MACE-MPA-0 (machine-learned potential) run on SrBaHf2O6 [#123] finished: average volume per atom = 15 A^3/atom
GGA-PBEsol run on AlInGa2As4 [#115], -1.5% [110] uniaxial strain finished: strain energy per atom = 1.152 meV per atom, σ_uniaxial (tensile > 0) = -0.975 GPa
r²SCAN run on hexagonal dicobalt germanide [#194], at 10 GPa finished: DOS within ~0.2 eV of EF = 0.849 states/eV per atom
GGA-PBE run on Ti3NiSi4 [Pm] finished: E_form = -0.5 eV/atom
vdW-DF-cx run on Pb2ZrNbO6 [#107] finished: calculated energy gap = 0.0 eV
rVV10 run on TiHfS4 [#156] finished: calculated energy gap = 0.3 eV
LDA run on SnWO5 [#31] finished: crystal density = 6.583 g/cm³, mean nearest-neighbour distance = 1.878 Å, lattice constant a = 3.779 Å, unit cell dimension b = 3.835 Å, c lattice constant = 13.32 Å, avg. NN distance at the Sn site (5 neighbors) = 2.002 Å
PW91 run on SnGe [#13] finished: DOS within ~0.2 eV of EF = 0.434 states/eV per atom, average Fermi velocity = 10.69 10⁵ m/s
GGA-PBE run on RuCoNiSi6 [P3m1], -2.25% uniaxial strain along [0001], other dimensions held finished: mean nearest-neighbour distance = 2.315 Å, minimum distance from Ru to its nearest neighbors = 2.385 Å, largest Ru–ligand distance in the first coordination shell = 2.482 Å
PET-MAD-S 1.6 (machine-learned potential) run on HfZr4C2N3 [#8], -2.4% biaxial (001) strain at constant perpendicular cell length finished: strain energy per atom = 25.02 meV per atom, average in-plane stress (tensile positive) = -14.27 GPa
GGA-PBE run on Ba2InTaO6 (barium indium tantalate) [#123] (remark: doubtful) finished: me* = 0.45 m₀
GGA-PBEsol run on Nb4VC5 [#166], (11-20)-plane biaxial strain: -1% finished: calculated energy gap = 0.0 eV
r²SCAN run on high quartz (silicon dioxide) finished: calculated minimum vertical band gap = 6.484 eV [lab value: SiO2 (P42/mnm): optical gap 8.75 eV (single crystal, 290 K, optical absorption threshold)]
GLLB-SC run on Mg2SiSe6S, ultrathin sheet finished: calculated minimum vertical band gap = 2.509 eV
GGA-PBE run on FeSe [Fm-3m] (remark: not the ground state) finished: calculated energy gap = 0.0 eV
GGA-PBEsol run on AuCuCl2 [P4/mmm], on the lattice of AgCuCl2 finished: average Fermi velocity = 3.172 10⁵ m/s